{"formula": "HgB2CSi", "sg": "Pmn21", "xc": "AM05", "remark": "doubtful: it includes the strain energy of another functional's geometry", "energy of formation [eV/atom]": 0.43}
{"formula": "(110)-oriented tetragonal Ti4CN3 surface", "sg": "P4/mmm, no. 123", "case": "10.7 Å thick layer", "xc": "DFT-PBE", "mean distance to the nearest neighbour [Å]": 2.078, "distance between the film's outermost nuclei [Å]": 8.743, "shortest distance between two atoms [Å]": 2.000}
{"formula": "cubic Fe3Si (triiron silicide)", "sg": "Fm-3m, no. 225", "case": "(110) facet, 9.9 Å thick layer", "xc": "DFT (r2SCAN)", "net moment [μB/atom]": 1.77}
{"formula": "AgAsO2", "sg": "C2", "case": "(001) surface, 18.9 Å film", "xc": "WC", "electron affinity [eV]": 2.93}
{"formula": "rhombohedral antimony(III) selenide", "case": "two-dimensional (2D) nanosheet, 1L nanosheet", "xc": "optB88-vdW", "remark": "doubtful: it includes the strain energy of another functional's geometry", "cleavage energy [J/m2]": 0.36}
{"formula": "stannite copper cadmium germanium selenide", "sg": "I-42m, no. 121", "experiment": "a = 5.748, c = 11.053 Å (tetragonal stannite, diffraction)", "xc": "DFT (r2SCAN)", "lattice constant a [Å]": 5.777, "lattice constant c [Å]": 11.08}
{"formula": "trigonal ordered W0.25Mo0.75N", "sg": "P-3m1, no. 164", "case": "neutral N interstitial (N_i), 32-atom cell, μi = μi(pure element)", "xc": "DFT-PBE", "defect formation energy [eV]": 3.03}
{"formula": "(0001)-oriented corundum-type gallia surface", "case": "9.0 Å thick layer", "experiment": "bulk Ga2O3 (α, corundum, R-3c): band gap = 5.1 eV", "xc": "HSE06@PBE", "calculated band gap [eV]": 4.54}
{"formula": "rhombohedral Bi3FeNi2S8", "sg": "R-3m, no. 166", "xc": "DFT-PBE", "remark": "doubtful", "density of states within about 0.4 eV of the Fermi level [states/eV per atom]": 0.681, "spin polarisation near the Fermi level [%]": 17.65, "largest spin moment on one atom [μB]": 3.065, "energy of mixing from Bi3Fe3S8 and Bi3Ni3S8 in the R-3m structure [meV/atom]": -22.17}
{"formula": "hexagonal LaCo4Zn", "sg": "P-6m2, no. 187", "xc": "DFT-PBE", "density of states within about 0.4 eV of the Fermi level [states/eV per atom]": 1.161, "spin polarisation near the Fermi level [%]": -59.79, "largest spin moment on one atom [μB]": 1.350}
{"formula": "monoclinic NiCu5", "sg": "C2/m, no. 12", "xc": "DFT-PBEsol", "volume [Å³/atom]": 11.1}
{"formula": "(010)-oriented brookite titanium(IV) oxide surface", "sg": "Pbca, no. 61", "case": "13.8 Å thick layer", "experiment": "TiO2 (brookite, Pbca): mean surface energy = 1 J/m² (calorimetry)", "xc": "PET-OMAD-S (machine-learned potential)", "surface energy [J/m2]": 1.01}
{"formula": "(101)-oriented tetragonal ordered Sr0.5Ba0.5H2 surface", "sg": "P4/mmm, no. 123", "case": "10.6 Å thick layer", "xc": "DFT-PBE", "ionization energy [eV]": 4.08}
{"formula": "trigonal ordered AlSe0.5S0.5", "sg": "P3m1, no. 156", "xc": "r²SCAN+D3(BJ)", "lattice constant a [Å]": 3.646, "lattice constant c [Å]": 32.28}
{"formula": "TiNbMoSi6", "sg": "P2", "xc": "LAK", "density of states within about 0.4 eV of the Fermi level [states/eV per atom]": 0.296}
{"formula": "LaNi2B2C", "sg": "I4/mmm", "xc": "DFT-PBEsol", "volume [Å³/atom]": 11.4}
{"formula": "CsHgSb", "sg": "P63/mmc", "case": "Sn substituting for Sb, 12.5% Sn", "xc": "DFT (r2SCAN)", "lattice constant a [Å]": 4.920, "lattice constant c [Å]": 11.70, "mean distance from the doped site to its 3 nearest neighbours [Å]": 2.830, "change in volume per atom [%]": 0.104}
{"formula": "Hg3Zn5Se8", "sg": "Pm", "xc": "PW91", "energy of formation [eV/atom]": -0.53}
{"formula": "spinel magnesium thioaluminate", "xc": "DFT-PBEsol", "static permittivity": 10.4}
{"formula": "hexagonal EuGe2 (europium digermanide)", "sg": "P6/mmm, no. 191", "case": "(11-20) facet, 11.0 Å thick layer", "xc": "DFT-PBE", "largest spin moment on one atom [μB]": 6.588}
{"formula": "greenockite (cadmium(II) sulfide)", "experiment": "formation enthalpy = -34 kcal/mol", "xc": "DFT-PBE", "energy of formation [eV/atom]": -0.64}
{"formula": "orthorhombic Ag2CuSn", "sg": "Pmn21, no. 31", "xc": "DFT-PBEsol", "lattice constant a [Å]": 4.597, "lattice constant b [Å]": 4.975, "lattice constant c [Å]": 5.868, "density [g/cm³]": 9.848, "mean distance to the nearest neighbour [Å]": 2.804, "shortest distance between two atoms [Å]": 2.795}
{"formula": "hexagonal mercury oxide", "case": "neutral O interstitial (O_i), (0001) biaxial strain ε = -0.75%, 24-atom cell, Hg-rich limit", "xc": "PBE+D3(BJ)", "defect formation energy [eV]": 1.88}
{"formula": "cubic Mo4GaS8", "experiment": "volume = 17.77 Å³/atom (diffraction)", "xc": "CHGNet 0.3.0 (machine-learned potential)", "volume [Å³/atom]": 18.2}